1. Hf₄Ir (Ibam, orthorhombic): PET-OMat-S (machine-learned potential) V/N 21.4 Å^3/atom
2. Ga7N3As4 (R3m): PET-OMAD-S (machine-learned potential) V/N 17.5 Å^3/atom
3. CoNi₂Al₃ (P3̄m1, trigonal): HSE06 V/N 11.6 Å^3/atom
4. NiTlSe (C2/m, monoclinic): HSE06 (remark: doubtful: it relaxed to a cell whose proportions differ from the given one's by over 8%) V/N 23.5 Å^3/atom
5. Mg₂Hg₃ZnS₆ (P3m1, trigonal), at 0.5 GPa: r2SCAN V/N 23.6 Å^3/atom
6. Sn₃Mg₂SeTe₄ (R3m, rhombohedral): PBEsol V/N 28.1 Å^3/atom
7. C₈H₇BrO₂Ru (P1̄, triclinic), at 6 GPa: r²SCAN+rVV10 V/N 9.2 Å^3/atom; vs lab value: C8H7BrO2Ru (P-1) at ambient pressure: volume 12.71 Å³/atom (298 K, diffraction)
8. rock-salt ZrN: SCAN V/N 12.0 Å^3/atom; vs lab value: volume 11.99 Å³/atom (diffraction)
9. Pb7SnSe8 (Fm-3m), -0.5% biaxial strain in the (001) plane: PET-MAD-S 1.6 (machine-learned potential) V/N 29.1 Å^3/atom
10. C15 ScIr₂ (Fd3̄m, cubic): PBEsol V/N 16.4 Å^3/atom; vs lab value: volume 16.53 Å³/atom (diffraction)
11. TiMo₂S₆ (Cm, monoclinic), -1% biaxial strain in the (100) plane: r²SCAN+D3(BJ) V/N 17.9 Å^3/atom
12. PbSnTeSe (Pmm2, orthorhombic), -0.5% uniaxial strain along [100]: PBEsol V/N 30.1 Å^3/atom